## Sr₂ZnP₂ in No. 72
r²SCAN+rVV10 results
calculated band gap: 1.00 eV

## β-ZnP2 in P21/c
HSE06 hybrid DFT results
calculated band gap: 1.44 eV
measured: band gap = 1.6 eV (beta, monoclinic, exciton optical spectroscopy)

## Ca₂Ni₃Ga₂ in No. 12
r2SCAN meta-GGA results
calculated band gap: 0.00 eV

## K₂CrCl₆ in No. 225
HSE06 hybrid DFT results
calculated band gap: 1.20 eV

## Y₆Ir₅Ag in No. 71
r2SCAN meta-GGA results
calculated band gap: 0.00 eV

## CsTl₃Br₈ in No. 164
r²SCAN+rVV10 results
calculated band gap: 1.77 eV

## Y3Mg3PtZn2 in P-62m
r2SCAN meta-GGA results
calculated band gap: 0.00 eV

## Na2Tb2ZrSe6 in C2/m
r²SCAN+rVV10 results
remark: 4f levels left out
calculated band gap: 1.61 eV

## CaPaO₂N in No. 140
HSE06 hybrid DFT results
calculated band gap: 3.38 eV

## Mg(IO₃)₂·4H₂O in No. 14
HSE06 hybrid DFT results
calculated band gap: 5.69 eV

## LaAg₂Au₄ in No. 139
r2SCAN meta-GGA results
calculated band gap: 0.00 eV

## magnesium metaniobate in No. 14
HSE06 hybrid DFT results
calculated band gap: 4.50 eV
measured: MgNb2O6 (Pbcn): optical gap = 4.2 eV (single crystal, 15 K, optical absorption edge)

## barium americate in No. 15
HSE06 hybrid DFT results
calculated band gap: 2.50 eV

## Sr₆YSc(BO₃)₆ in No. 148
HSE06 hybrid DFT results
calculated band gap: 6.55 eV

## Ag₃Sb in No. 59
HSE06 hybrid DFT results
calculated band gap: 0.00 eV
measured: Ag3Sb (phase not stated): band gap = 0 eV (metallic, no gap)

## Na₅H₇Se₄O₁₈ in No. 2
r2SCAN meta-GGA results
calculated band gap: 4.40 eV